Simulation summary

When Ga₂PdCo₂IrMn₂ (P4̄m2) (under 2 GPa) is calculated with LDA, the calculated bandgap energy is 0.00 eV.
We ran HSE06 on Cd₅BeTe₆ (P3m1) (under biaxial strain of +2.4% in the (112̄0) plane, other dimensions fixed) and found that its calculated bandgap energy is 1.43 eV.
We ran HSE06 on D022 tantalum trialuminide and found that its calculated bandgap energy is 0.00 eV. When it is measured, the band gap is 0 eV (metallic, no gap).
When Ti4CoAu8Al3 (P4/mmm) (at 8 GPa) is calculated with r2SCAN, the calculated bandgap energy is 0.00 eV.
When N-niobium pentoxide is calculated with HISS, the calculated bandgap energy is 3.85 eV. When Nb2O5 (phase not stated) is measured, the band gap is 3.4 eV (approximate).
We ran r2SCAN-L on Zn₂Rh₃Sb (P3̄m1) and found that its calculated bandgap energy is 0.00 eV.
When Ba₃SiO (Pm3̄m) is calculated with LC-ωPBE, the calculated bandgap energy is 3.62 eV. Measurements on Ba3SiO (orthorhombic inverse perovskite, Pnma) find a band gap of 0.62 eV (ceramic, 300 K, diffuse reflectance).
We ran r2SCAN on Mg2Sn5S5Se2 (R3m) (on the lattice of Mg2Pb5S5Se2) and found that its calculated bandgap energy is 0.00 eV.